SrCrNiP2 (space group I-4m2) / DFT (PBEsol) / formation energy from the elements: -0.83 eV per atom
rutile vanadium dioxide (space group P42/mnm), Br_{O} center, substituted fraction x = 1/16 / DFT (r2SCAN) / spin polarization near E_F: 98.45 % / net spin magnetisation per cell: 9 Bohr magnetons / maximum local spin moment: 1.109 Bohr magnetons
Al2S3 (space group C2/m), (100) surface, 22.3 Å film / rev-vdW-DF2 (remark: doubtful: it includes the strain energy of another functional's geometry) / surface energy γ: 0.38 J/m^2
ZnNiPtTi (space group I-4m2), V_{Pt}^0 center, supercell of 32 atoms / HSEsol (remark: doubtful: the average over energy may be far from the value at the Fermi level itself, and can even change the other way) / N(E) within ~0.4 eV of E_F: 0.297 states/eV per atom
CaY2As2 (space group P4/mbm), (100) surface, 7.8 Å film / sX-LDA (remark: doubtful: this k-mesh is coarse for a metal) / ionization energy: 3.60 eV
Ta2W2O11 (space group R-3m), sheet, 1 layer / DFT (PBEsol) (remark: doubtful: it includes the strain energy of another functional's geometry) / formation energy from the elements: -2.52 eV per atom
Sn2Nb2S7Se (space group P3m1), Bi_{Nb} center (next to 3 S and 3 Se), substituted fraction x = 1/6 / DFT (r2SCAN) (remark: doubtful: it includes the strain energy of another functional's geometry) / substitution energy: 2.98 eV
(001) LaCaSi2 surface (space group Cmcm), t_film = 13.1 Å / hybrid DFT (HSE06) / N(E) within ~0.2 eV of E_F: 0.355 states/eV per atom
W3Ti2N5 (space group P-6m2), V_{N}^0 center (site 3 of 3), supercell of 40 atoms / DFT (r2SCAN) / mean outward NN displacement Δr around the defect: -0.033 Å / largest displacement of a host atom: 0.036 Å
VHf2C3 (space group I4/mmm) / r2SCAN+SOC / N(E) within ~0.2 eV of E_F: 0.358 states/eV per atom
W3Mo3Si2 (space group R32) / AM05 / formation energy from the elements: -0.27 eV per atom
Sc2CF2 (space group P-3m1) / rVV10 / formation energy from the elements: -2.57 eV per atom
Mg9Si5 (space group P63/m), Pb substituting for Mg (4-fold site), 1 in 18 / DFT-LDA / N(E) within ~0.4 eV of E_F: 0.196 states/eV per atom
(010) ZnCdSSe surface (space group Pm), t_film = 14.1 Å / DFT (PBEsol) / computed energy band gap: 1.54 eV [measured: Cd0.5Zn0.5S0.5Se0.5 (wurtzite, P63mc): band gap 2.45 eV (film, 300 K, optical transmission)]
AuCu5Sn3Bi3 (space group P3m1), Ni substituting for Cu (site 1 of 5), 1 in 15 / DFT (r2SCAN) / lattice parameter a: 4.285 Å / lattice constant c: 15.57 Å / average distance from the dopant site to its 8 nearest neighbors: 2.663 Å / per-atom volume change ΔV/V_0: -0.516 %
(010) RuMoGe4 surface (space group P21/m), t_film = 5.2 Å / BEEF-vdW / N(E) within ~0.2 eV of E_F: 0.519 states/eV per atom
HgCd4STe4 (space group R3m), Br_{S} center, substituted fraction x = 1/4 / hybrid DFT (HSE06) / computed largest gap near E_F: 0.426 eV / computed ε(lowest unoccupied) − ε(highest occupied): 0.000 eV
AlB3P4 (space group R3m), V_{B}^0 center (site 1 of 3), 32-atom supercell, elemental reference states / DFT (PBEsol) / energy of formation: 2.73 eV
Y2Sn3Sb (space group I41/amd), Al substituting for Sn (12-fold site), 1 in 12 / DFT (r2SCAN) / substitution energy: 0.61 eV
BaSrAl2Nb2O10 (space group C2) / hybrid DFT (HSE06) / mean Sr–neighbor distance (7 nearest neighbors): 2.573 Å / mean Ba–neighbor distance (7 nearest neighbors): 2.686 Å
Rh2La3C2N3 (space group I4/mmm), O_{C} center, substituted fraction x = 1/10 / DFT (r2SCAN) / lattice parameter a: 3.795 Å / lattice constant c: 20.43 Å / d_avg (doped site to nearest atom): 1.400 Å / per-atom volume change ΔV/V_0: 1.022 %
Zr5Sc3N8 (space group R-3m), As_{N} center (next to 3 Sc and 3 Zr), substituted fraction x = 1/16 / DFT (r2SCAN) / lattice parameter a: 6.521 Å / lattice constant c: 15.99 Å / average distance from the dopant site to its 6 nearest neighbors: 2.475 Å / per-atom volume change ΔV/V_0: 4.050 %
CaV2O5 (space group P21/m), Cl substituting for O (next to 3 V), 1 in 20 / DFT (r2SCAN) / net spin magnetisation per cell: 1 Bohr magnetons / maximum local spin moment: 1.231 Bohr magnetons
roterbärite (BiPdCuSe3), (001) slab, t_film = 20.0 Å / hybrid DFT (HSE06) / surface energy γ: 0.17 J/m^2
HgCaO2 (space group P63/mmc) / SOGGA / computed energy band gap: 2.29 eV
SrCa5Se6 (space group C2/m) / TM (remark: doubtful) / electron band mass: 0.39 m0
ZnRbP (space group P-6m2) / r2SCAN+D3(BJ) / formation energy from the elements: -0.55 eV per atom
WTaO4 (space group Cm) / r2SCAN+D3(BJ) / N(E) within ~0.2 eV of E_F: 0.330 states/eV per atom
Sn2KS4 (space group Cm) / DFT (r2SCAN) / computed energy band gap: 2.08 eV
P8Se11S (space group P1) / PET-OMat-S+D3(BJ) (machine-learned potential) (remark: doubtful: it relaxed to a cell whose proportions differ from the given one's by over 8%) / mean atomic volume: 23.6 Å³/atom
TaNbMo2P4 (space group P3m1), neutral Nb interstitial, 48-atom cell / DFT (PBEsol) / largest displacement of a host atom: 2.238 Å
V2Ta3CN4 (space group P-6m2), v_{N}^0 center (next to 6 Ta), supercell of 40 atoms / rMS-RPBEl / N(E) within ~0.4 eV of E_F: 0.361 states/eV per atom